Computed values

compound, space group, case, method, remark, result, expt.
VZn₃, "Pm-3m, #221", -, HSEsol, -, calculated band gap Eg 0.0 eV, -
layered hexagonal MgMoN₂, -, uniaxially strained by -1% along [0001], DFT-HSE06, -, "calculated minimum vertical band gap 2.395 eV; energy relative to the unstrained structure 1.670 meV per atom; σ (uniaxial, tension positive) -5.634 GPa", -
MgCd₅Se₆, "R3, #146", -, DFT-PBEsol, doubtful, static dielectric constant 10, -
Ag₄InSn, "Amm2, #38", -, AM05, doubtful: it includes the strain energy of another functional's geometry, enthalpy of mixing ΔH_mix from the Cmcm end members Ag₂In and Ag₂Sn -8.062 meV per atom, -
chalcopyrite ZnGeAs2, I-42d, -, DFT-HSE06, -, lattice parameter along the a axis 5.700 Å; unit-cell edge length c 11.22 Å; mass density 5.246 g/cm³; average nearest-neighbor distance 2.449 Å; average nearest-neighbor distance around Zn (CN = 4) 2.468 Å, "a = 5.67, c = 11.15 Å, density = 5.32 g/cm³ (chalcopyrite)"
3R-NbSe2, R3m, -, HSE06+D3(BJ), -, lowest zone-center optical phonon frequency (negative if imaginary) 145.7 1/cm, -
HfZr3C4, Cm, on the lattice of HfZr3B4, DFT-r2SCAN, -, lowest zone-center optical phonon frequency (negative if imaginary) 123.6 1/cm, -
Ag₃VS₂Te₂, "Cmm2, #35", -, PET-MAD-S 1.6 (machine-learned potential), -, bulk modulus K 21 GPa, -
karelianite (V₂O₃), -, -, DFT-PBEsol, without LO-TO splitting, maximum zone-center phonon frequency (no LO-TO splitting) 633 1/cm, -
ordered Mg₀.₂₅Hg₀.₂₅Zn₀.₅Te₀.₅Se₀.₅, "C2, #5", -, DFT-r2SCAN, -, hole conductivity effective mass (directional harmonic mean) 0.300 m_0; Γ-point frequency of the computational cell's topmost phonon branch 296.5 1/cm; enthalpy of mixing ΔH_mix from the I-42m end members MgHgZn₂Se₄ and MgHgZn₂Te₄ 9.778 meV per atom, -
MgLa2Al, Fm-3m, on the lattice of MgY2Al, PET-OMAD-S (machine-learned potential), without LO-TO splitting, maximum zone-center phonon frequency (no LO-TO splitting) 241 1/cm, -
Sc₃Cu₂Sn₃, "P-62m, #189", -, PET-OMat-S (machine-learned potential), -, Hill shear modulus 38.99 GPa; VRH-averaged elastic modulus E 99.19 GPa; elastic tensor component C11 121.8 GPa; elastic tensor component C12 35.81 GPa; elastic tensor component C13 62.15 GPa; elastic tensor component C33 89.56 GPa, -
YGe₂, "P6/mmm, #191", -, DFT-HSE06, -, mean atomic volume 22 Å^3/atom, -
CoPt₇, "I4/mmm, #139", -, EAM (force field), without LO-TO splitting, maximum zone-center phonon frequency (no LO-TO splitting) 200 1/cm, -
BaLuO₆I, "P312, #149", -, MACE-MPA-0 (machine-learned potential), -, lowest zone-center optical phonon frequency (negative if imaginary) 75.71 1/cm, -
CuNiGe3O8, Cm, -, PET-OMat-S (machine-learned potential), -, mean atomic volume 11 Å^3/atom, -
CaInGeH, "P3m1, #156", -, DFT-r2SCAN, -, average electron effective mass 0.28 m_0, -
HfRu₂B₂, "I4/mmm, #139", P = 8 GPa, DFT-r2SCAN, -, calculated band gap Eg 0.0 eV, -
HfTaNb2C2, P3m1, -, mBEEF, doubtful: it includes the strain energy of another functional's geometry, formation energy per atom -0.6 eV per atom, -
Zr₂AuGa, "P4/mmm, #123", -, AM05, -, mean atomic volume 18 Å^3/atom, -
Y2HfNbSi2, P-4m2, -, DFT-PBEsol, without LO-TO splitting, maximum zone-center phonon frequency (no LO-TO splitting) 293 1/cm, -
AgSn₃, "P4/mmm, #123", -, DFT-PBEsol, -, formation energy per atom 0.0 eV per atom, -
KAg₃ZrSe₄, "P-43m, #215", uniaxially strained by -0.8% along [110], AM05, -, "energy relative to the unstrained structure 0.048 meV per atom; σ (uniaxial, tension positive) -0.058 GPa", -
Bi₂STeBr₂, "P3m1, #156", -, PET-MAD-S 1.6+D3(BJ) (machine-learned potential), -, Hill shear modulus 12.57 GPa; VRH-averaged elastic modulus E 31.64 GPa; elastic tensor component C11 51.21 GPa; elastic tensor component C12 18.87 GPa; elastic tensor component C13 11.37 GPa; elastic tensor component C33 25.43 GPa, -